First-principles data

Crystal, Space group, System, Functional, Result, experimental value
Pb4CdTe5, I4/m, "(110) surface, 21.2 Å film", hybrid DFT (HSE06), calculated band gap 1.0 eV, -
bismuth indium selenide (BiInSe₃), P2₁/m, "two-dimensional (2D) nanosheet, 2-layer-thick film", PBEsol+D3, calculated band gap 0.5 eV, "BiInSe3 (alloy, R-3m): band gap = 0.85 eV (film, optical)"
rutile TiO₂, P4₂/mnm, -, DFT (LDA), volume 10 Å³/atom, volume = 10.41 Å³/atom (diffraction)
Zn₂SiO₄ phase II, -, "(110) slab, film thickness 5.0 Å", rigid-ion Morse (force field), surface energy 1.4 J/m2, -